Simulation summary

compound & space group & case & method & remark & result & experiment \\
\hline
4H-cadmium(II) iodide & - & - & PBE+D3 & - & ΔH$_f$ -0.95 eV/atom & CdI2 (phase not stated): formation enthalpy = -203 kJ/mol (298 K) \\
Y$_3$ScCu$_4$ & Im$\bar{3}$m & -1% biaxial strain in the (111) plane & DFT-PBE & - & calculated band gap 0.00 eV & - \\
fct CoPt & - & spins alternating (100) planes & DFT-PBEsol & doubtful: it includes the strain energy of another functional's geometry & ΔE vs. the FM-initialized calculation 103.9 meV per Co atom & - \\
W$_3$MoSe$_6$Te$_2$ & Pmm2 & +2% uniaxial strain along [001], other dimensions held & PBE+D3(BJ) & doubtful: the k-points may have missed a band edge, or a crossing of bands & m$_e$* 0.65 m_0 & - \\
ReRh & P4/mmm & +2% uniaxial strain along [110] & DFT-PBE & - & ⟨ε$_⊥$⟩ -0.633 % & - \\
PdNi$_6$CuIn$_4$ & Pmm2 & - & DFT-PBE & - & atomic volume 16.5 Å³/atom & - \\
Co5Pd & R32 & -1% uniaxial strain along [1-100] & SCAN & - & D(E) averaged from about 0.2 eV below to about 0.2 eV above E$_F$ 0.707 states/eV per atom; spin polarization around the Fermi energy -65.46 %; maximum site-projected spin moment 1.898 μ_B & - \\
WTiO$_4$ & Cmmm & - & MS2 & doubtful: it includes the strain energy of another functional's geometry & ΔH$_f$ -2.50 eV/atom & - \\
ordered Si$_{0.5}$Sn$_{0.5}$ & Imm2 & - & GFN1-xTB (tight binding) & - & atomic volume 28.6 Å³/atom & - \\
CsTaS3 & P63mc & -2% biaxial strain in the (0001) plane & PET-OMat-S (machine-learned potential) & - & strain energy E$_s$ 2.316 meV per atom; direction-averaged in-plane stress σ$_{ip}$ (positive for tension) -0.667 GPa & - \\
germanium monoselenide & - & isolated sheet & DFT (LDA) & without LO-TO splitting & maximum zone-center phonon frequency (no LO-TO splitting) 237 cm-1 & - \\
ordered In$_{0.5}$Ga$_{0.5}$As & R$\bar{3}$m & -1.6% biaxial strain in the (0001) plane & DFT-PBE & - & D(E) averaged from about 0.2 eV below to about 0.2 eV above E$_F$ 0.570 states/eV per atom; mean carrier speed at the Fermi energy 7.455 10⁵ m/s; strain energy E$_s$ 2.384 meV per atom; direction-averaged in-plane stress σ$_{ip}$ (positive for tension) -1.090 GPa & - \\
Au$_2$In$_6$Sn & P$\bar{3}$m1 & P3m1 order with 17% unlike pairs & DFT-r2SCAN & - & calculated band gap 0.00 eV & - \\
Hf$_3$MoC$_4$ & R$\bar{3}$m & +2.25% biaxial strain in the (0001) plane, other dimensions held & DFT-PBEsol & - & D(E) averaged from about 0.2 eV below to about 0.2 eV above E$_F$ 0.218 states/eV per atom; direction-averaged in-plane stress σ$_{ip}$ (positive for tension) 13.64 GPa & - \\
Lu3InGaN5 & R3m & - & r2SCAN+rVV10 & - & ΔH$_f$ -1.30 eV/atom & - \\
Cd2SSe & P4/mmm & at 2 GPa & DFT (LDA) & - & lattice parameter a 3.841 Å; unit-cell parameter c 5.438 Å; density 6.951 g/cc; average nearest-neighbor distance 2.716 Å & - \\
AlB5As6 & P-6m2 & - & PBE+D3(BJ) & - & atomic volume 19.1 Å³/atom & - \\
wurtzite gallium(III) phosphide & P6$_3$mc & - & DFT-PBEsol & - & calculated band gap 1.29 eV & GaP (wurtzite, P63mc): band gap = 2.13 eV (nanostructure, 4 K) \\
InPS4 & I-4 & at 3 GPa & HSE06@PBE & - & calculated minimum direct band gap 3.465 eV & InPS4 (I-4) at ambient pressure: band gap = 3.44 eV \\
ordered HgS$_{0.5}$Se$_{0.5}$ & P3m1 & +1% uniaxial strain along [0001] & DFT (LDA) & - & strain energy E$_s$ 0.511 meV per atom; longitudinal stress in uniaxial tension (+) or compression (−) 0.677 GPa & - \\
Au$_2$ScGaS$_4$ & P$\bar{3}$m1 & - & r2SCAN+D3(BJ) & - & hole effective mass (harmonic mean over directions) 0.645 m_0; polycrystalline shear modulus in the Voigt-Reuss-Hill approximation 22.13 GPa; VRH Young's modulus 60.69 GPa; second-order elastic constant C$_{11}$ 95.77 GPa; second-order elastic constant C$_{12}$ 38.20 GPa & - \\
tetragonal bismuth chloride oxide & P4/nmm & - & revPBE+D3(BJ) & - & lowest zone-center optical phonon frequency (negative if imaginary) 59.09 cm-1 & - \\
MgBa$_2$TeO$_6$ & Fm$\bar{3}$m & - & DFT-PBE & - & ΔH$_f$ -2.30 eV/atom & - \\
Cs$_2$CuScCl$_6$ & P$\bar{3}$m1 & - & DFT (LDA) & - & m$_e$* 1.48 m_0 & - \\